First-principles data

Compound  Symmetry  Theory  Volume [Å³ per atom]  expt.
Pb₂VO₂(SeO₃)₂Cl  P2₁, No. 4  r2SCAN+D4  16  volume 15.75 Å³/atom (293 K, diffraction)